Hg2O4S4 (P-1, triclinic) by HSE06 => calculated bandgap energy 2.25 eV
B4H20K2MgN4 (I4_1/a, tetragonal) by HSE06 => calculated bandgap energy 6.33 eV
alpha-Mg3N2 by DD-r²SCANH => calculated bandgap energy 3.50 eV; vs measured: band gap 2.8 eV
Ga2IrTi2 (I4/mmm, tetragonal) by r²SCAN => calculated bandgap energy 0.00 eV
As8Bi23MoSeTe23 (P1, triclinic) by HSE06 => calculated bandgap energy 0.31 eV
β-AgI (P6_3mc, hexagonal) by r²SCAN+rVV10 => calculated bandgap energy 1.78 eV; vs measured: band gap 2.8 eV (wurtzite, 300 K)
ordered YGe0.75Si0.25 (Pmm2, orthorhombic) by HSE06 => calculated bandgap energy 0.00 eV
AlAs2Ca2LiSe (P2/m, monoclinic), start: r²SCAN by GW (G0W0@r²SCAN) => calculated bandgap energy 2.13 eV
CuErO6Y2 (C2/m, monoclinic) by HSE06 (remark: 4f levels left out) => calculated bandgap energy 2.28 eV
Cs5CuLa6Se12 (P321, trigonal) by r²SCAN+rVV10 => calculated bandgap energy 2.06 eV
Hf11TiN16 (P-4) by r²SCANh => calculated bandgap energy 1.72 eV
OTiZr3 (Pm-3m, cubic) by r²SCAN+rVV10 => calculated bandgap energy 0.00 eV
CdS2 (P-421m) by G0W0 with spin-orbit coupling => calculated bandgap energy 2.78 eV
Ba4CaO4 (I4/m, tetragonal) by HSE06 => calculated bandgap energy 0.00 eV
Mg2HgCdS4 (I-42m) by DD-r²SCANH with spin-orbit coupling => calculated bandgap energy 3.17 eV
Ba2H4Pd (I4/mmm, tetragonal) by r²SCAN+rVV10 => calculated bandgap energy 1.76 eV
Ag7Al7BeCaTe16 (P2, monoclinic) by HSEsol => calculated bandgap energy 1.76 eV
FeGeW (F-43m, cubic) by TASK => calculated bandgap energy 0.48 eV
Ca15Sn(CN2)16 (R-3m) by B3LYP => calculated bandgap energy 4.31 eV
Ge11O24Pd (C2, monoclinic) by r²SCANh => calculated bandgap energy 3.25 eV
ordered Ba0.75Sr0.25O (Pm-3m, cubic) by HSE06 => calculated bandgap energy 3.45 eV
RbAlAs2S5 (P1) by r²SCAN => calculated bandgap energy 2.06 eV
HfHo2Os2Re6Sc (P3m1, trigonal) by GGA-PBEsol (remark: 4f levels left out) => calculated bandgap energy 0.00 eV
PdSiB2O6 (I-42d) by evGW0 => calculated bandgap energy 5.23 eV
NdInO3 (Pnma) by HSE06 (remark: 4f levels left out) => calculated bandgap energy 4.26 eV; vs measured: band gap 4.13 eV (orthorhombic perovskite, ceramic, diffuse reflectance spectroscopy)
Zr19Te20 (P63/mmc) by r²SCAN => calculated bandgap energy 0.00 eV
InSe (Pnnm, orthorhombic) by HSE06 => calculated bandgap energy 1.26 eV; vs measured: InSe (phase not stated): band gap 1.2 eV
BeZnP4 (P21/c) by HSE06 => calculated bandgap energy 1.81 eV
BeAlGeN3 (P-421m) by HSEsol => calculated bandgap energy 3.97 eV
Hf4KSi6Te2 (Cmmm, orthorhombic) by r²SCAN+rVV10 => calculated bandgap energy 0.00 eV
LaNaO4 (Pc, monoclinic) by G0W0 with spin-orbit coupling => calculated bandgap energy 6.35 eV
YAl4 (Imma) by r²SCAN => calculated bandgap energy 0.00 eV